Simulation summary

PBEsol gives strontium tin oxide (SrSnO3) (R-3c) an average volume per atom of 13.2 Å3/atom. When SrSnO3 (Pnma) is measured, the volume is 13.13 Å³/atom (diffraction).
PET-OMat-S (machine-learned potential) predicts that digallium tetraiodide (GaI2) (C2) has an average volume per atom of 47.3 Å3/atom. Measurements on GaI2 (R3c) find a volume of 39.97 Å³/atom (diffraction).
r2SCAN gives ZnCuLuAs2 (P3m1) a DOS within ~0.4 eV of E_F of 0.054 states/eV per atom.
r2SCAN predicts that a (010)-oriented MoNb11 surface (Cmmm) (film thickness 20.8 Å) has a DOS within ~0.2 eV of E_F of 1.304 states/eV per atom.
HSE06 gives a Ga dopant on a Zn site in Sn2ZnSr (P2_1/m) (Ga doping level: 25%) a DOS within ~0.4 eV of E_F of 0.194 states/eV per atom.
r2SCAN gives a (10-11)-oriented Pd2Cr2C surface (R-3m) (film thickness 7.2 Å) (remark: doubtful) a mean nearest-neighbour (NN) spacing of 2.214 Å, a film thickness (nucleus to nucleus) of 6.449 Å and a shortest interatomic contact of 1.925 Å.
r2SCAN predicts that NaSiGe5 (Cmc21) has an average volume per atom of 21.4 Å3/atom.
r2SCAN gives a neutral Ga-on-Sc antisite defect in GaScY (P4/nmm) (simulation box of 24 atoms) a DOS within ~0.4 eV of E_F of 1.037 states/eV per atom.
LDA predicts that Au2Nb (P6/mmm) (remark: doubtful: it includes the strain energy of another functional's geometry) has a heat of formation of -0.20 eV/atom.
PET-OMAD-S (machine-learned potential) gives a neutral Zr vacancy (site 1 of 3) in Hf3Zr3C2N4 (P3m1) (36-atom cell, from the pure elements) a defect formation enthalpy ΔH_f of 5.72 eV.
PBEsol predicts that a neutral missing Cr atom in Pt3Cr (I4/mmm) (simulation box of 32 atoms) has a mean outward displacement of first-shell atoms from the defect site of -0.007 Å and a displacement d_max of the most displaced host atom of 0.018 Å.
PET-OMAD-S (machine-learned potential) predicts that Zn substituting for Ga in In3Ga2AlAs6 (Pmm2) (1 in 4) has a substitution energy of 0.51 eV.
rev-vdW-DF2 gives the (100) surface of BaCuBSe3 (C2/m) (5.1 Å film) an EA of 3.14 eV.
PBEsol gives Hg6CdZnS4Te2Se2 (Cm) a ΔE_mix vs. Imm2 CdHg3S2TeSe and Imm2 ZnHg3S2TeSe of 0.623 meV per atom.
PBEsol predicts that a K dopant on a Na site in Ag2ThNa2Se4 (C2/m) (1 out of 8) has a theoretical largest spacing between adjacent energy levels near the Fermi level of 0.980 eV and a theoretical energy gap between occupied and unoccupied states of 0.980 eV.
vdW-DF2 predicts that ordered RbCl0.8I0.2 (C2/m) has a heat of formation of -2.15 eV/atom.